Task: estimate the r2SCAN+D3(BJ) result for In2GaAlAs4 in Cm.
Answer: harmonic average of the effective mass of holes over crystal directions 0.117 m₀

Task: estimate the RPBE result for tetragonal Ti₂HfBa₃O₉ in P4mm, #99.
Answer: average electron effective mass 0.66 m₀

Q: What does PBE give for hexagonal CdS in P6₃mc, #186 (lattice parameters set to CdSe values)?
A: The lowest Γ-point phonon frequency excluding acoustic modes (imaginary reported as negative) is 45.95 1/cm.

Q: What does MACE-MPA-0 (machine-learned potential) give for hexagonal ZnCuO₂ in P6̄m2, #187 (remark: doubtful: the cell is unstable against strain in DFT)?
A: The compression modulus is 149 GPa.

Task: estimate the PET-OMAD-S+D3(BJ) (machine-learned potential) result for orthorhombic ordered AlSb₀.₅As₀.₅ in Ima2, #46.
Answer: compression modulus 62 GPa

Q: What does PBE give for rhombohedral ordered Cd₀.₅Zn₀.₅Se in R3m, #160 (lattice parameters set to MgZnSe₂ values)?
A: The calculated band gap Eg is 0.75 eV.
Experimentally, unstrained Cd0.5Zn0.5Se (alloy, F-43m) has a band gap of 2.1 eV (experimental value quoted from Adachi's 2009 compilation).

Task: estimate the LDA result for monoclinic ordered Sn₀.₁₂₅Ge₀.₈₇₅ in Cm, #8.
Answer: cell volume per atom 23.2 Å³ per atom

Task: estimate the LDA result for trigonal VTi₂S₄Se₂ in P3m1, #156.
Answer: total magnetic moment per atom 0.08 μ_B/atom